Formula & Symmetry & System & Method & Remark & Result & measured \\
\hline
SrMg2P2O8 & R3m & - & r²SCAN-L & doubtful & reciprocal of the direction-averaged inverse hole effective mass 4.447 m_e & - \\
ZrMnPt2 & Pmmm & - & r²SCAN & not the ground state & net spin moment 0.00 μB per atom & - \\
MgZrNi2 & P42/mmc & - & HSE & doubtful: it includes the strain energy of another functional's geometry & energy per atom referenced to the Fm-3m atomic arrangement 58.69 meV atom⁻¹ & - \\
LiCu8 & I4/mmm & - & GGA-PBEsol & - & calculated VBM–CBM gap 0.00 eV & - \\
GaBi4Se7 & P-3m1 & - & vdW-DF3-opt1 & - & N(E) within ~0.4 eV of E_F 0.235 states/eV per atom & - \\
Ga8Pb & I4/mmm & on the lattice of Al8Pb & r²SCAN & - & average nearest-neighbor distance 2.774 Å; average Ga-site bond length (12 nearest neighbors) 2.925 Å & - \\
beta-BiNbO4 & - & +1% biaxial strain in the (010) plane & r²SCAN & - & largest O–ligand distance in the first coordination shell 2.373 Å; ε_zz (z normal to the (010) plane) -0.677 % & - \\
ordered Cd0.625Zn0.375S0.875Te0.125 & Cm & - & PET-OMat-S (machine-learned potential) & - & volume per atom 24.9 A^3/atom & - \\
NaMnO2 & P2/c & -1.5% uniaxial strain along [001] & HSE & - & maximum local spin moment 3.711 μ_B & unstrained NaMnO2 (C2/m): ordered moment 2.92 μB (for Mn, neutron powder diffraction) \\
Sc6Sn2S & P-3m1 & - & BEEF-vdW & - & volume per atom 22.1 A^3/atom & - \\
cation-ordered orthorhombic ZnTiN2 & - & - & PET-OMat-S (machine-learned potential) & - & E_form -0.91 eV per atom & - \\
ordered Sc0.5In0.25Al0.25N & Cm & - & PET-OMAD-S+D3(BJ) (machine-learned potential) & - & lowest ω_opt(Γ) (< 0 if imaginary) 162.8 cm^-1 & - \\
Pd2AuTl & P42/mmc & at 4 GPa & DFT-LDA & - & N(E) within ~0.4 eV of E_F 0.368 states/eV per atom & - \\
Sr2LiAgIn4Si2 & Amm2 & - & HSE & - & E_form -0.33 eV per atom & - \\
CsBrF2 & R-3m & on the lattice of RbBrF2 & DD-RSH-CAM & - & calculated VBM–CBM gap 7.72 eV & - \\
ordered Cd0.5Zn0.5Se & P4/mmm & - & N12 & - & bulk modulus B_0 67 GPa & - \\